formula & symmetry & system & functional & remark & result & lab value \\
\hline
siderite (FeCO3) & - & - & LAK & - & Fe spin moment 3.47 μ_B & ordered moment = 5 μB (calcite type, for Fe, neutron diffraction) \\
cubic Laves phase YAl2 & - & - & BEEF-vdW & - & orientation-averaged shear modulus G 63.4 GPa; Young's modulus of a randomly oriented polycrystal 152 GPa; aggregate Poisson's ratio 0.196; C11 179 GPa; C12 35.2 GPa; C13 35.2 GPa & C11 = 171 GPa \\
chalcopyrite AgAlS2 & I-42d & - & revTPSS & - & calculated bandgap 2.07 eV & band gap = 3.13 eV (chalcopyrite) \\
zinc-blende BP & F-43m & - & DFT (PBE) & - & highest zone-center phonon frequency with LO-TO splitting 805 cm^-1; LO phonon frequency at Γ 805 cm^-1 & zone-centre LO phonon = 829 cm⁻¹ (zincblende) \\
ScCu2 & I4/mmm & - & BEEF-vdW & - & enthalpy of formation -0.27 eV per atom & - \\
Tl3CuNb2Se12 & P21/c & - & BLYP & it relaxed far from the starting structure & volume per atom 35.6 A^3/atom & volume = 26.09 Å³/atom (175 K, diffraction) \\
alpha-PbAlO(BO3) & - & - & DFT (r2SCAN) & - & volume per atom 11.6 A^3/atom & volume = 11.33 Å³/atom (diffraction) \\
rutile ZnF2 & P42/mnm, No. 136 & - & BEEF-vdW & - & enthalpy of formation -2.41 eV per atom & formation enthalpy = -764 kJ/mol, or -2.64 eV/atom (298 K) \\
RbCoF3 & Pm-3m & - & DFT (PBEsol) & - & ε_inf 3.43 & electronic permittivity = 2.18 (infrared reflectivity fit) \\
B1 PbTe & - & - & r2SCAN0 & negative for an imaginary frequency, so the structure is unstable in this method & TO phonon wavenumber at the Brillouin zone centre -28.0 cm^-1 & zone-centre TO phonon = 32 cm⁻¹ \\
chalcopyrite CuInTe2 & - & - & r2SCAN+D3 & - & orientation-averaged shear modulus G 22.0 GPa; Young's modulus of a randomly oriented polycrystal 57.8 GPa; aggregate Poisson's ratio 0.314; C11 70.0 GPa; C12 43.2 GPa; C13 42.4 GPa & Young's modulus = 64 GPa (chalcopyrite, ultrasound), Poisson's ratio = 0.313 \\
L12 TiRh3 & - & - & r2SCAN+rVV10 & - & volume per atom 13.8 A^3/atom & volume = 13.96 Å³/atom (diffraction) \\
vacancy-ordered double perovskite Cs2SnBr6 & Fm-3m & on the r2SCAN+rVV10 structure & QSGW & - & calculated smallest direct gap 4.37 eV & - \\
defect chalcopyrite ZnIn2Te4 & - & cell and ions relaxed in r2SCAN+rVV10 & B3LYP & - & calculated bandgap 1.99 eV & band gap = 1.4 eV (roughly, a direct gap, at an unstated temperature, by optical absorption) \\
VCl3 & R-3, No. 148 & - & r2SCAN+D3 & - & volume per atom 23.1 A^3/atom & volume = 22.62 Å³/atom (diffraction) \\
K2EuGeSe5 & P21/c & - & hybrid DFT (HSE06) & - & unit cell dimension a 11.851 Å; lattice parameter b 10.124 Å; c-axis length 9.001 Å; crystallographic angle β 91.16 degrees & - \\